HfWNbC3 (P3m1) was studied in PET-OMAD-S (machine-learned potential) (remark: without LO-TO splitting), where its highest-frequency Γ mode without LO–TO splitting equals 675 1/cm.
rock-salt scandium nitride (Fm-3m) (biaxial ε∥ = +2.25%, (001) plane) was studied in PBEsol (remark: without LO-TO splitting), where its highest-frequency Γ mode without LO–TO splitting equals 347 1/cm. Experiment gives ScN (Fm-3m) a highest zone-centre phonon of 340.7 cm⁻¹ (film, spectroscopic ellipsometry).
Heusler ZrPd2Al (Fm-3m) was studied in PBEsol (remark: without LO-TO splitting), where its highest-frequency Γ mode without LO–TO splitting equals 244 1/cm.
HgZn2S2Te (P3m1) was studied in PBEsol (remark: without LO-TO splitting), where its highest-frequency Γ mode without LO–TO splitting equals 317 1/cm.
RhAl3 (Pm-3m) was studied in PBEsol (remark: without LO-TO splitting), where its highest-frequency Γ mode without LO–TO splitting equals 370 1/cm.
marcasite-type ruthenium diarsenide (Pnnm) was studied in PBEsol (remark: without LO-TO splitting), where its highest-frequency Γ mode without LO–TO splitting equals 306 1/cm.
Si2N2O (Cmc21) (at 8 GPa) was studied in PBEsol (remark: without LO-TO splitting), where its highest-frequency Γ mode without LO–TO splitting equals 1068 1/cm.
Within PBEsol, zinc-blende BP (F-43m) (at 4 GPa) (remark: without LO-TO splitting) is found to have a highest-frequency Γ mode without LO–TO splitting of 828 1/cm. Experimentally, BP (zinc blende, F-43m) at ambient pressure has a highest zone-centre phonon of 794 cm⁻¹ (300 K, Raman scattering).
Within PBEsol, AgIn (P-3m1) (remark: without LO-TO splitting) is found to have a highest-frequency Γ mode without LO–TO splitting of 160 1/cm.
SnGeSi4 (I-4m2) (biaxial ε∥ = +1.5%, (001) plane) was studied in PBEsol (remark: without LO-TO splitting), where its highest-frequency Γ mode without LO–TO splitting equals 449 1/cm.
Within PET-OMAD-S (machine-learned potential), VZn3 (Pm-3m) (remark: without LO-TO splitting) is found to have a highest-frequency Γ mode without LO–TO splitting of 276 1/cm.
Within PBEsol, CdZnS2 (P-4m2) (remark: without LO-TO splitting) is found to have a highest-frequency Γ mode without LO–TO splitting of 307 1/cm.
Al3PAs2 (I-4m2) was studied in PBEsol (remark: without LO-TO splitting), where its highest-frequency Γ mode without LO–TO splitting equals 423 1/cm.
AgAl (I41/amd) was studied in PET-OMAD-S (machine-learned potential) (remark: without LO-TO splitting), where its highest-frequency Γ mode without LO–TO splitting equals 289 1/cm.
fluorite-type lanthanum dihydride (Fm-3m) (biaxial ε∥ = +3%, (001) plane) was studied in LDA (remark: without LO-TO splitting), where its highest-frequency Γ mode without LO–TO splitting equals 960 1/cm.
delafossite copper aluminum oxide (R-3m) (under biaxial strain of +1% in the (0001) plane, other dimensions fixed) was studied in rigid-ion Morse (force field) (remark: without LO-TO splitting), where its highest-frequency Γ mode without LO–TO splitting equals 929 1/cm. In the lab, unstrained CuAlO2 (delafossite, R-3m) shows a highest zone-centre phonon of 767 cm⁻¹ (powder, Raman spectroscopy).
Within PBE, beryllium (P63/mmc) (remark: without LO-TO splitting) is found to have a highest-frequency Γ mode without LO–TO splitting of 691 1/cm.
Within r²SCAN, TaRhCo2 (P4/mmm) (remark: without LO-TO splitting) is found to have a highest-frequency Γ mode without LO–TO splitting of 265 1/cm.
AlB2N2P (P3m1) was studied in PET-OMat-S (machine-learned potential) (remark: without LO-TO splitting), where its highest-frequency Γ mode without LO–TO splitting equals 1040 1/cm.
Within PBEsol, pyrite-type MgSe2 (Pa-3) (remark: without LO-TO splitting) is found to have a highest-frequency Γ mode without LO–TO splitting of 266 1/cm.
Ag2AuGe (F-43m) was studied in PBEsol (remark: without LO-TO splitting), where its highest-frequency Γ mode without LO–TO splitting equals 140 1/cm.
rhodium diselenide (P42/mnm) was studied in PBE (remark: without LO-TO splitting), where its highest-frequency Γ mode without LO–TO splitting equals 248 1/cm.
B1 scandium antimonide was studied in PBE (remark: without LO-TO splitting), where its highest-frequency Γ mode without LO–TO splitting equals 208 1/cm.
Within PET-OMAD-S (machine-learned potential), rock-salt strontium oxide (at a pressure of 6 GPa) (remark: without LO-TO splitting) is found to have a highest-frequency Γ mode without LO–TO splitting of 231 1/cm. In experiments on SrO (Fm-3m) at ambient pressure, the highest zone-centre phonon is 224.2 cm⁻¹ (TO mode).